{"compound": "C20H10N2", "space_group": "P-1", "method": "PET-OMAD-S+D3(BJ) (machine-learned potential)", "volume [Å3/atom]": 10, "lab value": "volume = 10.24 Å³/atom (100 K, diffraction)"}
{"compound": "Ta3W4", "space_group": "R3m", "method": "DFT-r2SCAN", "volume [Å3/atom]": 17}
{"compound": "VZrCaSrO6", "space_group": "F-43m", "method": "PET-OMat-S (machine-learned potential)", "volume [Å3/atom]": 13}
{"compound": "fluorite-type SnO2", "space_group": "Fm-3m", "method": "r2SCAN+D3(BJ)", "volume [Å3/atom]": 11, "lab value": "SnO2 (P42/mnm): volume = 11.97 Å³/atom (diffraction)"}
{"compound": "Cu2CaAs2", "space_group": "P4/nmm", "method": "SevenNet-0 (machine-learned potential)", "volume [Å3/atom]": 18}
{"compound": "C6H16Al2Cl4N2", "space_group": "P-1", "method": "rVV10", "volume [Å3/atom]": 11}
{"compound": "GaLa2Te", "space_group": "R-3m", "method": "PET-MAD-S 1.6 (machine-learned potential)", "volume [Å3/atom]": 33}
{"compound": "C6H2B2Cl2O4", "space_group": "P-1", "system": "P = 2 GPa", "method": "DFT (LDA)", "volume [Å3/atom]": 11, "lab value": "C6H2B2Cl2O4 (P-1) at ambient pressure: volume = 13.04 Å³/atom (100 K, diffraction)"}
{"compound": "Pd4Mn3", "space_group": "C2/m", "method": "BEEF-vdW", "remark": "not the ground state", "volume [Å3/atom]": 16}
{"compound": "H8Ni3P2O12", "space_group": "P21/c", "method": "CHGNet 0.3.0 (machine-learned potential)", "volume [Å3/atom]": 9}
{"compound": "Zn2SiS4", "space_group": "I-42d", "method": "DFT-PBEsol", "volume [Å3/atom]": 20}
{"compound": "InLaPd2", "space_group": "R-3m", "method": "SCAN", "volume [Å3/atom]": 22, "lab value": "InLaPd2 (P63/mmc): volume = 21.84 Å³/atom (293 K, diffraction)"}
{"compound": "Ag6Pd", "space_group": "R-3", "method": "DFT-r2SCAN", "volume [Å3/atom]": 17}
{"compound": "AlNa2H5", "space_group": "P4/mmm", "method": "SCAN", "volume [Å3/atom]": 12}
{"compound": "L12 Pt3Ti", "space_group": "Pm-3m", "system": "uniaxial strain ∥ [110]: -3%", "method": "PBEsol+D3(BJ)", "volume [Å3/atom]": 14, "lab value": "unstrained Pt3Ti (Pm-3m): volume = 14.80 Å³/atom (diffraction)"}
{"compound": "NbSn2Al3Ca3O14", "space_group": "P321", "method": "DFT-PBEsol", "volume [Å3/atom]": 13}
{"compound": "Cu3Cr", "space_group": "Pmmn", "method": "PET-OMat-S (machine-learned potential)", "remark": "not the ground state", "volume [Å3/atom]": 13}
{"compound": "scandium aluminate (ScAlO3)", "space_group": "P63/mmc", "method": "MACE-MPA-0 (machine-learned potential)", "volume [Å3/atom]": 11, "lab value": "ScAlO3 (Pnma): volume = 9.30 Å³/atom (diffraction)"}
{"compound": "cyanogen (C2N2)", "space_group": "Pbca", "system": "-2% biaxial strain parallel to (001)", "method": "r2SCAN+D3(BJ)", "volume [Å3/atom]": 16}
{"compound": "CuPt7", "space_group": "Fm-3m", "system": "uniaxial strain ∥ [111]: -1%", "method": "DFT-r2SCAN", "volume [Å3/atom]": 15, "lab value": "unstrained CuPt7 (Fm-3m): volume = 14.77 Å³/atom (diffraction)"}
{"compound": "GaTlCr4", "space_group": "P4/nmm", "method": "DFT-r2SCAN", "remark": "doubtful: the cells may be in different spin or electronic states, so their differences needn't come from the stated change", "volume [Å3/atom]": 15}
{"compound": "Sn2Pb5Te7", "space_group": "Immm", "system": "Immm ordering, 48% unlike pairs", "method": "GFN1-xTB (tight binding)", "volume [Å3/atom]": 29}
{"compound": "CdHgSSe", "space_group": "P3m1", "method": "DFT-PBEsol", "volume [Å3/atom]": 27}
{"compound": "RaCrSeO6", "space_group": "P312", "system": "at 6 GPa", "method": "DFT-r2SCAN", "volume [Å3/atom]": 14}